Computed values

## trigonal LiY₇Ir₁₆O₄₈ in P31m, no. 157
r²SCAN results
G: 53 GPa
Young's modulus: 142 GPa

## orthorhombic Sc₂Ti₁₁Mo₈Pt₃B₂₄ in Pmmm, no. 47
r²SCAN results
G: 176 GPa
Young's modulus: 429 GPa

## orthorhombic PrNi₄Ru in Cmmm, no. 65
r²SCAN results
G: 62 GPa
Young's modulus: 164 GPa

## monoclinic NaLaTi₃Bi₅ in C2/m, no. 12
r2SCAN+rVV10 results
G: 17 GPa
Young's modulus: 45 GPa

## W2B in I4/mcm
r²SCAN results
G: 171 GPa
Young's modulus: 442 GPa

## rhombohedral RbSc₈Cl₈ in R3̄m, no. 166
PBEsol results
G: 13 GPa
Young's modulus: 33 GPa

## CsW2ReTe3 in P21/m
r2SCAN+rVV10 results
G: 19 GPa
Young's modulus: 47 GPa

## monoclinic Ba₄MnIr₄Cu in P2/m, no. 10
r²SCAN results
G: 14 GPa
Young's modulus: 37 GPa

## Cd2SiO4 in Pnma
r²SCAN results
G: 43 GPa
Young's modulus: 115 GPa

## tetragonal Pd₂PtAl₆ in I4/mcm, no. 140
r²SCAN results
G: 26 GPa
Young's modulus: 73 GPa

## tetragonal Sn₂NbO₄ in P4₂/m, no. 84
r²SCAN results
G: 21 GPa
Young's modulus: 57 GPa

## cubic praseodymium hexaboride (PrB₆) in Pm3̄m, no. 221
r²SCAN results
G: 126 GPa
Young's modulus: 306 GPa

## monoclinic BaHg₂S₃ in C2, no. 5
r2SCAN+rVV10 results
G: 13 GPa
Young's modulus: 31 GPa

## ZrTa2SnC2 in P-6m2
r²SCAN results
G: 97 GPa
Young's modulus: 239 GPa

## rhombohedral MgHgO₂ in R3̄m, no. 166
r²SCAN results
G: 29 GPa
Young's modulus: 81 GPa

## Li2YGe2 in I4/mmm
r²SCAN results
G: 43 GPa
Young's modulus: 103 GPa

## GeAs in P63/mmc
r²SCAN results
G: 18 GPa
Young's modulus: 44 GPa

## cubic Th₄Ru₃ in I4̄3d, no. 220
r²SCAN results
G: 23 GPa
Young's modulus: 64 GPa

## LaO(NO3) in R32
r²SCAN results
G: 36 GPa
Young's modulus: 94 GPa

## cubic Ti₁₅W₁₇ in Fm3̄m, no. 225
r²SCAN results
G: 82 GPa
Young's modulus: 218 GPa

## triclinic K₃AgMg₄(PO₄)₄·4H₂O in P1, no. 1
r²SCAN results
G: 27 GPa
Young's modulus: 69 GPa

## orthorhombic zinc diphosphide (ZnP₂) in Pna2₁, no. 33
r²SCAN results
G: 48 GPa
Young's modulus: 118 GPa
lab value: ZnP2 (P43212): shear modulus = 39.3 GPa (by ultrasound, on a single crystal)

## cubic LaMn₇Pt₂₄ in Pm3̄m, no. 221
r²SCAN results
G: 74 GPa
Young's modulus: 198 GPa

## Mg4Ag3Tl in P4/mmm
r²SCAN results
G: 21 GPa
Young's modulus: 55 GPa

## monoclinic Mg₉In₂N₈ in C2, no. 5
r²SCAN results
G: 67 GPa
Young's modulus: 167 GPa

## trigonal ReAu₁₁Bi₆Sb₁₂Te₆ in P3̄, no. 147
r²SCAN results
G: 20 GPa
Young's modulus: 55 GPa

## hexagonal TaRe₃N₆ in P6₃/mcm, no. 193
r²SCAN results
G: 101 GPa
Young's modulus: 268 GPa

## patronite vanadium tetrasulphide in C2/c, no. 15
r2SCAN+rVV10 results
G: 11 GPa
Young's modulus: 29 GPa

## orthorhombic Pd₃Se in Cmcm, no. 63
PBEsol results
G: 33 GPa
Young's modulus: 92 GPa

## hexagonal AcSi₂ in P6/mmm, no. 191
r2SCAN+rVV10 results
G: 21 GPa
Young's modulus: 58 GPa

## monoclinic Ba₇CuFe₈As₁₆O₄₄ in Pm, no. 6
r2SCAN+U results
G: 33 GPa
Young's modulus: 84 GPa

## trigonal Ir₂ZnAl₂ in P3̄m1, no. 164
r²SCAN results
G: 70 GPa
Young's modulus: 185 GPa